HfZr2TiO8 (P-4m2); DFT (r2SCAN); volume: 10.9 Å³ per atom
6H-SiC (P63mc), -1.6% biaxial strain in the (0001) plane; PET-OMAD-S (machine-learned potential); energy relative to the unstrained cell: 9.766 meV/atom; mean in-plane stress, positive in tension: -9.679 GPa
MoRu2IrO8 (Pmmm); DFT-PBEsol; magnetic moment: 0.07 μB per atom
InGaN2 (P-4m2), +2% strain applied along the [100] axis; PBE+D3(BJ); energy relative to the unstrained cell: 3.183 meV/atom; uniaxial stress, positive in tension: 3.715 GPa
Ti2Fe4SnC (P4/mmm); DFT-PBE (remark: without LO-TO splitting); highest zone-center phonon: 346 cm⁻¹
SbI3Cl8 (P-1), -0.5% strain applied along the [100] axis; PBE+D3(BJ) (remark: doubtful); electron effective mass: 2.67 electron masses
GaAl2PAs2 (P3m1), +0.5% uniaxial strain along [0001]; DFT-PBEsol; lowest optical phonon at the zone centre (negative if imaginary): 61.44 cm⁻¹
Pd2MnNiO4 (P2/m), using the Pd2CoNiO4 cell parameters; optB88-vdW; magnetic moment: 0.51 μB per atom
In2PAs (Pmm2); PET-OMAD-S (machine-learned potential); volume: 26.8 Å³ per atom
HfZr3S8 (P-42m), P = 1.5 GPa; optB88-vdW; calculated smallest direct gap: 0.962 eV
CaSrTi2O6 (P4/mmm), P = 6 GPa; SevenNet-0 (machine-learned potential); volume: 11.6 Å³ per atom
B2NP (Pmm2); PBE+D3(BJ); volume: 11.9 Å³ per atom
Sn5Si7 (P3m1); DFT (r2SCAN) (remark: doubtful: so small a gap may close between the k-points); calculated band gap: 0.03 eV
Ba6In5N (R-3c), biaxially strained by -2.4% in the (11-20) plane; PET-OMat-S (machine-learned potential); volume: 36.1 Å³ per atom; vs experimental value: unstrained Ba6In5N (R-3c): volume 35.98 Å³/atom (293 K, diffraction)
Pb2ZrSnO6 (Cm); DFT-PBEsol; volume: 14.1 Å³ per atom
ZrTaNb2N4 (P-6m2), -3% uniaxial strain along [0001]; rev-vdW-DF2; density of states within about 0.2 eV of the Fermi level: 0.255 states/eV per atom; energy relative to the unstrained cell: 17.88 meV/atom; uniaxial stress, positive in tension: -16.91 GPa
marcasite-type FeSe2 (Pnnm); PBE+D3(BJ); lattice constant a: 4.745 Å; lattice constant b: 5.718 Å; lattice constant c: 3.559 Å; density: 7.353 g/cm³; mean distance to the nearest neighbour: 2.340 Å; shortest distance from Fe to another atom: 2.340 Å; vs experimental value: a = 4.8, b = 5.782, c = 3.583 Å (diffraction, on the paper's own axes), density 7.134 g/cm³ (300 K)
LiBaGaF6 (P312); PET-MAD-S 1.6 (machine-learned potential); lowest optical phonon at the zone centre (negative if imaginary): 52.57 cm⁻¹
RbLaHf2O6 (P4/mmm); WC; volume: 13.8 Å³ per atom
TiMo3Co8 (P-4m2), biaxially strained by +2% in the (001) plane; DFT-PBEsol; strain normal to the (001) plane: -1.756 %
PtCu3 (Pm-3m); DFT (r2SCAN); formation energy: -0.16 eV per atom; vs experimental value: formation enthalpy -43.19 kJ/mol (powder, direct synthesis calorimetry)
InAl5 (P2/m), -1.2% strain applied along the [001] axis; DFT-PBE; volume: 18.2 Å³ per atom
ReSnS2Se2 (P3m1); DFT (LDA); density of states within about 0.2 eV of the Fermi level: 0.524 states/eV per atom
FeNiHgPb (P4mm); DFT-PBEsol; volume: 16.6 Å³ per atom
HfSi2O6 (C222); GLLB-SC (remark: doubtful); hole mass (harmonic mean over directions): 3.172 m_e
Pd3Al7 (Im-3m); PET-OMat-S (machine-learned potential); lowest optical phonon at the zone centre (negative if imaginary): 60.48 cm⁻¹
Ge4SSe3 (Pm); r²SCAN+rVV10; electron effective mass: 0.27 electron masses
MgZnHf2O6 (R3), biaxially strained by +1% in the (11-20) plane; DFT-PBEsol; energy relative to the unstrained cell: 1.879 meV/atom; mean in-plane stress, positive in tension: 2.872 GPa
Si3Ge2Sn (Imm2); PBE0; calculated smallest direct gap: 1.609 eV
Ba2TiSnO6 (Fm-3m), biaxially strained by -1.2% in the (001) plane; PET-OMat-S (machine-learned potential) (remark: without LO-TO splitting); highest zone-center phonon: 730 cm⁻¹
Ti3NbSi4 (Pmmm); PET-MAD-S 1.6 (machine-learned potential) (remark: without LO-TO splitting); highest zone-center phonon: 403 cm⁻¹
SnGe (F-43m); WC (remark: doubtful); density of states within about 0.2 eV of the Fermi level: 0.044 states/eV per atom